Computed values

PET-OMat-S+D3(BJ) (machine-learned potential) predicts that triclinic Sb4Se3Te3 in P-1 (biaxial ε∥ = +2%, (001) plane) has a mean atomic volume of 29.3 Å^3/atom.
PET-MAD-S 1.6 (machine-learned potential) gives Ga2AlAs3 in Imm2 a mean atomic volume of 22.9 Å^3/atom.
DFT (PBE) predicts that Ni (Fmmm symmetry prior to relaxation) has a mean atomic volume of 10.9 Å^3/atom. When it is measured, the volume is 10.94 Å³/atom (293 K, diffraction).
PET-MAD-S 1.6+D3(BJ) (machine-learned potential) predicts that M'-YTaO4 in P2/c (biaxial ε∥ = -2.4%, (001) plane) has a mean atomic volume of 11.8 Å^3/atom. In experiments on unstrained YTaO4 (P2/c), the volume is 12.25 Å³/atom (diffraction).
DFT (PBEsol) predicts that tetragonal La2NiSiO6 in P4/mmm (P = 6 GPa) (remark: not the ground state) has a mean atomic volume of 10.5 Å^3/atom.
MACE-MPA-0 (machine-learned potential) gives orthorhombic InSbTe3 in Immm (P = 4 GPa) a mean atomic volume of 29.4 Å^3/atom.
SevenNet-0 (machine-learned potential) predicts that monoclinic YScAl2N4 in Cm has a mean atomic volume of 11.2 Å^3/atom.
DFT (LDA) predicts that SnGeSeTe in R3m (+3% uniaxial strain along [0001]) has a mean atomic volume of 26.4 Å^3/atom.
DFT (PBE) predicts that hexagonal close-packed Nb has a mean atomic volume of 18.6 Å^3/atom. Experiment gives Nb (Im-3m) a volume of 18.07 Å³/atom (diffraction).
MACE-MPA-0 (machine-learned potential) gives cubic GeHfO3 in Pm-3m a mean atomic volume of 13.8 Å^3/atom.
PBE+U predicts that tetragonal AgCuMnF6 in P4_2nm has a mean atomic volume of 13.4 Å^3/atom.
CHGNet 0.3.0 (machine-learned potential) predicts that LaCoO3 in Imma (-3% biaxial strain in the (010) plane) has a mean atomic volume of 11.5 Å^3/atom. As measured, unstrained LaCoO3 (Pm-3m) has a volume of 11.15 Å³/atom (diffraction).